First-principles data

| Crystal | Space group | Case | Method | Result | measured |
|---|---|---|---|---|---|
| monoclinic BeSiAsP | Cc, #9 | - | DFT-r2SCAN | density 3.34 g/cm^3; formation energy with respect to competing phases 4 meV per atom; cohesive energy 4.05 eV/atom | - |
| monoclinic ZnBe₂Te₃ | Cc, #9 | - | r2SCAN+rVV10 | κL along the highest-κ direction at 300 K (r2SCAN, BTE) 19.53 W m-1 K-1 | - |
| monoclinic NaBa₃O₂ | P2₁/m, #11 | (001) facet | DFT-r2SCAN | workfunction 2.2 eV | - |
| Ti4O5 | I4/m | - | harmonic phonons (r2SCAN+U, with PBEsol+U's Born charges) | softest zone-centre optic mode frequency (r²SCAN+U, negative when imaginary) 164 cm^-1; centroid of the r2SCAN+U phonon DOS 361 cm^-1; zero-point energy (r2SCAN+U) 67.1 meV per atom; maximum phonon frequency (r2SCAN+U) 657 cm^-1; r2SCAN+U lattice heat capacity per unit volume at 298 K in the harmonic approximation 3.023 MJ/(m³·K) | - |
| rhombohedral Fe₁₂As₅ | R32, #155 | - | r2SCAN+rVV10 | V/N 13 Å3/atom | Fe12As5 (R3): volume = 12.74 Å³/atom (diffraction) |
| beta-Mg2P2O7 | C2/m | - | DFT-HSE06 | computed smallest direct gap 7.76 eV; density 3.14 g/cm^3; formation energy with respect to competing phases 6 meV per atom | Mg2P2O7 (monoclinic, P21/c): density = 3.058 g/cm³ |
| rhombohedral ordered Sn₀.₅Ge₀.₅Te | R3m, #160 | - | r2SCAN+rVV10 | incompressibility 36 GPa | - |
| rhombohedral SbSiTe₃ | R3̄, #148 | - | r2SCAN+rVV10 | κL along the highest-κ direction at 300 K (r2SCAN, BTE) 2.64 W m-1 K-1 | - |
| rhombohedral SnGeO₃ | R3̄, #148 | - | Boltzmann equation in r2SCAN+rVV10 | r2SCAN BTE coherent share of κ_lat at 300 K 1.36 %; mean relative phonon linewidth at 300 K (BTE, r2SCAN) 1.14 %; orientation-averaged phonon thermal conductivity at 300 K from r²SCAN Boltzmann transport calculations 20.99 W m-1 K-1; direction-averaged lattice thermal conductivity κL for 20 nm grains at 300 K from dispersion-corrected r2SCAN 3.74 W m-1 K-1 | - |
| n = 2 Ruddlesden–Popper Sr₃Ti₂O₇ | - | - | Boltzmann equation in r2SCAN | r2SCAN BTE coherent share of κ_lat at 300 K 17.27 %; r2SCAN Boltzmann-transport lattice thermal conductivity anisotropy (highest/lowest direction) at 300 K 1.96; lowest directional κL at 300 K (r2SCAN, phonon BTE) 2.93 W m-1 K-1; mean relative phonon linewidth at 300 K (BTE, r2SCAN) 4.16 %; avg. lattice thermal conductivity (LTC) at 300 K with the r2SCAN meta-GGA 4.79 W m-1 K-1 | - |
| tetragonal Rb₃Ag₂F₆ | I4/mmm, #139 | - | DFT-r2SCAN | incompressibility 42 GPa | - |
| monoclinic GeMo₂O₈ | P2/c, #13 | - | DFT-HSE06 | net magnetization 0.0 μB per atom | - |